Simulation summary

* TaNCl₂ (C2/m, no. 12): HSE06 calculated bandgap 3.21 eV
* Tc₂NiRu (Cmcm, no. 63): r2SCAN calculated bandgap 0.00 eV
* Cd₂OS (I-42d, no. 122): HSE06 calculated bandgap 1.32 eV
* InP2O2N3 (Cm): HSE06 calculated bandgap 5.10 eV
* Mg₂₀BeSe₂₁ (P1, no. 1): HSEsol calculated bandgap 3.57 eV
* K₇Ga₉S₁₆ (P-1, no. 2): HSE06 calculated bandgap 3.47 eV
* GaAl3N4 (Pmn21): evGW0 calculated bandgap 5.79 eV; vs experiment: Al0.75Ga0.25N (alloy, wurtzite, P63mc): band gap 5.25 eV (film, 300 K, deep-UV photoluminescence)
* Nb₄Al₄Si₇C₁₄ (P3m1, no. 156): r2SCAN calculated bandgap 0.00 eV
* Zr3TiO8 (I-42m): HSE06 calculated bandgap 5.13 eV
* Ba₇Sr₆Hg(O₂)₁₄ (P-1, no. 2): DD-r2SCANH with spin-orbit coupling calculated bandgap 4.73 eV
* NaAgCl2 (R-3m): r2SCAN calculated bandgap 3.14 eV
* Al₃₂AsP₃₁ (Pm, no. 6): an optimally tuned hybrid with spin-orbit coupling calculated bandgap 2.22 eV
* HgZnBeTe₃ (C222₁, no. 20): HSE06 calculated bandgap 1.97 eV
* GeTaO4F (P4/n): HSE06 calculated bandgap 6.19 eV
* Ho₈Al₄Ge₈H (P4, no. 75), NSP calculation: r2SCAN (remark: 4f levels left out) calculated bandgap 0.00 eV
* Rb₄La₄Ta₇TcO₂₈ (Cm, no. 8): G0W0 with spin-orbit coupling calculated bandgap 2.06 eV